Calculated properties

crystal; space group; system; functional; result; experiment
Cd2SSe; R-3m; at 0.5 GPa; PBEsol; "lattice parameter a 3.881 Å; unit cell dimension c 19.05 Å; crystallographic density Dx 6.732 g/cc; average distance from each atom to its closest neighbor 2.729 Å; ⟨d⟩ from the Cd site to its 6 NNs 2.747 Å"; -
Ge₆Ti₂W; C222; (001) biaxial strain, ε = -3%; r²SCAN; "lattice parameter a 4.744 Å; cell length b 8.224 Å; unit cell dimension c 6.769 Å; crystallographic density Dx 8.996 g/cc; average distance from each atom to its closest neighbor 2.631 Å; minimum first-shell distance around W 2.653 Å"; -
Ge₆Se₅Te; Cm; [001] axis strained uniaxially by +1.2%; PBEsol; "lattice parameter a 6.986 Å; cell length b 11.84 Å; unit cell dimension c 6.938 Å; crystallographic density Dx 5.857 g/cc; average distance from each atom to its closest neighbor 2.664 Å; minimum first-shell distance around Te 2.802 Å"; -
Ba2TiSnO6; Amm2; -; PBEsol; "lattice parameter a 8.060 Å; cell length b 5.790 Å; unit cell dimension c 5.815 Å; crystallographic density Dx 6.574 g/cc; average distance from each atom to its closest neighbor 2.125 Å; minimum first-shell distance around O 1.855 Å"; -
Al₂RhRu₃Ti₂; P4/mmm; -; r²SCAN; "lattice parameter a 3.046 Å; unit cell dimension c 12.03 Å; crystallographic density Dx 8.267 g/cc; average distance from each atom to its closest neighbor 2.586 Å; minimum first-shell distance around Al 2.573 Å; maximum first-shell Al–neighbour separation r_max 3.046 Å"; -
Mg10TlGa; C2; -1.5% biaxial strain in the (001) plane; PBE; "lattice parameter a 10.64 Å; cell length b 5.429 Å; unit cell dimension c 9.658 Å; crystallographic density Dx 3.235 g/cc; average distance from each atom to its closest neighbor 3.084 Å; minimum first-shell distance around Ga 3.052 Å"; -
C₈Ru₆V₇; P6/m; -; PBE; "lattice parameter a 9.191 Å; unit cell dimension c 2.889 Å"; -
Mn₂Pb₅Sc₄; Ibam; -; PBE; "lattice parameter a 9.094 Å; cell length b 18.72 Å; unit cell dimension c 5.992 Å"; -
HfS₄V; I4̄m2; under 5 GPa; PBEsol; "lattice parameter a 4.790 Å; unit cell dimension c 9.224 Å; crystallographic density Dx 5.612 g/cc; average distance from each atom to its closest neighbor 2.373 Å"; -
CaO₆PbTi₂; P4/mmm; -; PBEsol; "lattice parameter a 5.498 Å; unit cell dimension c 3.885 Å; crystallographic density Dx 6.207 g/cc; average distance from each atom to its closest neighbor 2.102 Å; minimum first-shell distance around Ca 2.719 Å; maximum first-shell Ca–neighbour separation r_max 2.749 Å"; -
Al₂As₂GaP; Cm; (001) biaxial strain, ε = -0.75%; PBEsol; "lattice parameter a 13.04 Å; cell length b 3.933 Å; unit cell dimension c 5.627 Å; crystallographic density Dx 3.871 g/cc; average distance from each atom to its closest neighbor 2.389 Å; minimum first-shell distance around P 2.360 Å"; -
thortveitite-type YDS; -; (100) biaxial strain, ε = -1%; r²SCAN; "lattice parameter a 6.926 Å; cell length b 8.903 Å; unit cell dimension c 4.689 Å; crystallographic density Dx 4.052 g/cc; average distance from each atom to its closest neighbor 1.737 Å; minimum first-shell distance around O 1.619 Å"; "Y2Si2O7 (C2/m): a = 6.873, b = 8.97, c = 4.718 Å (298 K, on the paper's own axes); unstrained Y2Si2O7 (keiviite, monoclinic, thortveitite group, C2/m): density 4.05 g/cm³"
W5Mo2C7; Cm; -; r²SCAN; "lattice parameter a 7.581 Å; cell length b 2.914 Å; unit cell dimension c 13.18 Å; crystallographic density Dx 13.64 g/cc; average distance from each atom to its closest neighbor 2.194 Å; β (conventional cell) 91.58 deg"; -
lithium zinc niobate; P4₁22; -; PBEsol; "lattice parameter a 6.063 Å; unit cell dimension c 8.348 Å; crystallographic density Dx 4.961 g/cc; average distance from each atom to its closest neighbor 1.930 Å; minimum first-shell distance around Nb 1.871 Å; maximum first-shell Nb–neighbour separation r_max 2.154 Å"; a = 6.098 Å (tetragonally distorted spinel)
CNNbTa; Pmm2; [010] axis strained uniaxially by +1%; PBE; "lattice parameter a 3.002 Å; cell length b 5.804 Å; unit cell dimension c 5.197 Å; crystallographic density Dx 11.00 g/cc; average distance from each atom to its closest neighbor 2.241 Å; minimum first-shell distance around N 2.225 Å"; -
FeRbTe₂; C2/c; (100) biaxial strain, ε = +0.75%; PBE; "lattice parameter a 7.987 Å; cell length b 13.11 Å; unit cell dimension c 6.026 Å; crystallographic density Dx 4.512 g/cc; average distance from each atom to its closest neighbor 2.851 Å; minimum first-shell distance around Rb 3.762 Å"; -
C₇Ge₅; P3m1; under 1 GPa; rVV10; "lattice parameter a 2.972 Å; unit cell dimension c 18.53 Å; crystallographic density Dx 5.238 g/cc; average distance from each atom to its closest neighbor 1.822 Å; minimum first-shell distance around Ge 1.911 Å; maximum first-shell Ge–neighbour separation r_max 2.572 Å"; -
Al₂Ru; I4/mmm; -; PBE; "lattice parameter a 3.154 Å; unit cell dimension c 8.479 Å; crystallographic density Dx 6.106 g/cc; average distance from each atom to its closest neighbor 2.608 Å"; Al2Ru (Fddd): density 6.206 g/cm³ (X-ray)
Al₁₀MoW; P312; -; PBE; "lattice parameter a 4.911 Å; unit cell dimension c 8.877 Å; crystallographic density Dx 4.922 g/cc; average distance from each atom to its closest neighbor 2.752 Å; minimum first-shell distance around Al 2.747 Å; maximum first-shell Al–neighbour separation r_max 2.881 Å"; -
Ru3Rh; R-3m; -; PBEsol; "lattice parameter a 2.664 Å; unit cell dimension c 26.15 Å; crystallographic density Dx 12.59 g/cc; average distance from each atom to its closest neighbor 2.650 Å"; -
C₈Ta₅Zr₃; R3̄m; [0001] axis strained uniaxially by +1.6%; PBEsol; "lattice parameter a 3.181 Å; unit cell dimension c 63.82 Å; crystallographic density Dx 11.36 g/cc; average distance from each atom to its closest neighbor 2.249 Å; minimum first-shell distance around Ta 2.229 Å; maximum first-shell Ta–neighbour separation r_max 2.243 Å"; -
K6NI3; Fm-3m; -; PBEsol; "lattice parameter a 11.93 Å; crystallographic density Dx 2.460 g/cc; average distance from each atom to its closest neighbor 3.016 Å"; -
rock-salt SrS; Fm-3m; -; r²SCAN; "lattice parameter a 6.048 Å; crystallographic density Dx 3.593 g/cc; average distance from each atom to its closest neighbor 3.024 Å"; a = 6.02 Å (298 K), density 3.643 g/cm³
CaLiPb₂; F4̄3m; -; PBEsol; "lattice parameter a 7.613 Å; crystallographic density Dx 6.947 g/cc; average distance from each atom to its closest neighbor 3.296 Å"; -